Within PBE, Ga2Al2SbAs3 in Cm is found to have a formation energy of -0.34 eV/atom.

rhombohedral Ge2BiSbTe5 in R3m, no. 160 was studied in vdW-DF-cx, where its theoretical band gap equals 0.24 eV.

trigonal RuCo2Si6 in P-3m1, no. 164 (external pressure of 5 GPa) was studied in PBEsol, where its density of states within about 0.2 eV of the Fermi level equals 0.352 states/eV per atom.

Within PBEsol0, trigonal ordered Sn0.375Ge0.625 in P3m1, no. 156 (+1% biaxial strain parallel to (0001), zero out-of-plane strain) (remark: doubtful: the step to a band edge, which was taken from another method's bands, may not hold here) is found to have a theoretical smallest direct gap of 0.256 eV.

Within PBEsol, monoclinic ordered In0.5Ga0.25Al0.25Sb0.25As0.75 in Cm, no. 8 (-3% axial strain in the [100] direction) is found to have a lattice constant a of 13.66 Å, a lattice constant b of 4.255 Å, a lattice constant c of 7.395 Å, a density of 5.268 g/cm³, a mean distance to the nearest neighbour of 2.531 Å and a shortest distance from Al to its first shell of neighbours of 2.433 Å.

Within SevenNet-l3i5 (machine-learned potential), tetragonal Fe2ZrSi2 in I4/mmm, no. 139 is found to have a volume of 13.8 Å³/atom.

Within rigid-ion Morse (force field), tetragonal MgZn5O6 in P-4m2, no. 115 (+0.75% axial strain in the [100] direction) is found to have an energy relative to the unstrained cell of 0.198 meV/atom and a uniaxial stress, positive in tension of 0.708 GPa.

Within PBEsol, rhombohedral ordered GeSe0.5Te0.5 in R-3m, no. 166 (remark: doubtful: the gap is so narrow that the bands may be crossed or inverted) is found to have a theoretical smallest direct gap of 0.107 eV.

Within MACE-MPA-0 (machine-learned potential), orthorhombic MnFePdNi5 in Amm2, no. 38 (-1.2% axial strain in the [010] direction) is found to have an energy relative to the unstrained cell of 0.859 meV/atom and a uniaxial stress, positive in tension of -1.880 GPa.

Li in Im-3m (started as I-43d) was studied in PBE, where its theoretical band gap equals 0.00 eV. Experiment gives it a band gap of 0 eV (bcc, a metal, no gap).

monoclinic Se3Cl2 in P21/c, no. 14 (-1.2% axial strain in the [100] direction) was studied in PBEsol+D3(BJ) (remark: doubtful), where its hole mass (harmonic mean over directions) equals 2.205 m_e.

FeIr2Ni in P4/mmm was studied in r2SCAN (remark: not the ground state; doubtful), where its density of states within about 0.2 eV of the Fermi level equals 1.090 states/eV per atom, its mean Fermi velocity equals 3.610 10⁵ m/s, its spin polarisation near the Fermi level equals -9.75 % and its largest spin moment on one atom equals 2.866 μB.

rhombohedral ordered Sn0.125Si0.875C in R3m, no. 160 (+1% biaxial strain parallel to (0001), zero out-of-plane strain) was studied in PBE, where its mean distance to the nearest neighbour equals 1.909 Å, its shortest distance from Si to its first shell of neighbours equals 1.860 Å and its longest distance from Si to its first shell of neighbours equals 1.944 Å.

Within r2SCAN, a sheet of Sb2SeTe2 (in-plane εxx = εyy = -1.5%) (remark: doubtful) is found to have an electron affinity of 4.39 eV.

Within PBEsol, trigonal ordered Cd0.5Zn0.5S in P3m1, no. 156 is found to have a volume of 22.0 Å³/atom.

rhombohedral MoV4C5 in R-3m, no. 166 (external pressure of 8 GPa) was studied in LDA, where its volume equals 8.7 Å³/atom.

Within BLYP, trigonal ordered Ge0.25Si0.75 in P3m1, no. 156 is found to have a volume of 22.2 Å³/atom.

Within PBE, LiMg6GaO8 in P4/mmm (-2% uniaxial strain along [110]) is found to have a lattice constant a of 4.192 Å, a lattice constant c of 8.547 Å, a density of 3.876 g/cm³, a mean distance to the nearest neighbour of 2.042 Å, a shortest distance from O to its first shell of neighbours of 1.936 Å and a longest distance from O to its first shell of neighbours of 2.337 Å.

Within HSE06@PBE, vacancy-ordered double perovskite Cs2PtI6 (+2.4% biaxial strain parallel to (111), zero out-of-plane strain) is found to have a theoretical smallest direct gap of 1.421 eV. Experiment gives unstrained Cs2PtI6 (Fm-3m) an optical gap of 1.3 eV (powder, UV-vis-NIR with integrating sphere).

Ga4N3Bi in P-4m2 was studied in rev-vdW-DF2 (remark: doubtful: it includes the strain energy of another functional's geometry), where its formation energy equals -0.24 eV/atom.

trigonal HfSiC2 in P3m1, no. 156 was studied in PET-MAD-S 1.6 (machine-learned potential) (remark: without LO-TO splitting), where its highest zone-center phonon equals 913 cm-1.

monoclinic ordered Sn1.5Ge0.5SiN4 in Pm, no. 6 ((010) plane strained biaxially by +0.8%) was studied in PBE+D3(BJ), where its volume equals 14.1 Å³/atom.

Within B3LYP, Ba2ZrTiO6 in Fm-3m (at 6 GPa) is found to have a theoretical smallest direct gap of 4.260 eV.

Within revPBE+D3(BJ), rhombohedral KLiBr3 in R-3c, no. 167 is found to have a density of states within about 0.2 eV of the Fermi level of 1.113 states/eV per atom.

Within r²SCAN+rVV10, HfGeTi2O8 in Pmm2 (-2% biaxial strain in the (001) plane) is found to have a lattice constant a of 3.034 Å, a lattice constant b of 3.609 Å, a density of 6.066 g/cm³, a mean distance to the nearest neighbour of 1.870 Å, a shortest distance from Ti to its first shell of neighbours of 1.815 Å and a longest distance from Ti to its first shell of neighbours of 1.929 Å.

rhombohedral ordered In0.5Ga0.5P0.5Sb0.5 in R3m, no. 160 (+4.5% [0001]/[1-100] shear strain) was studied in LDA, where its density of states within about 0.2 eV of the Fermi level equals 0.137 states/eV per atom, its energy relative to the unstrained cell equals 4.147 meV/atom and its shear stress equals 1.090 GPa.

orthorhombic Ta2O5 in Pmmn, no. 59 was studied in PBEsol, where its hole mass (harmonic mean over directions) equals 2.172 m_e.

CdFeSe2 in Cm (+3% shear strain between [001] and [010]) was studied in PBEsol, where its magnetic moment equals 0.00 μB/atom.

Within rigid-ion Morse (force field), tetragonal BaTiO3 (remark: doubtful) is found to have a volume of 12.8 Å³/atom. As measured, BaTiO3 (P4mm) has a volume of 12.85 Å³/atom (diffraction).

hexagonal Na2GaBC2 in P-6m2, no. 187 was studied in PBEsol (remark: doubtful), where its formation energy equals 0.47 eV/atom.

trigonal ZnGeN2 in P3m1, no. 156 was studied in CHGNet 0.3.0 (machine-learned potential), where its volume equals 12.0 Å³/atom. Experimentally, ZnGeN2 (Pna21) has a volume of 11.40 Å³/atom (diffraction).

tetragonal CaSc2Si2 in P4mm, no. 99 was studied in PBE, where its theoretical band gap equals 0.15 eV.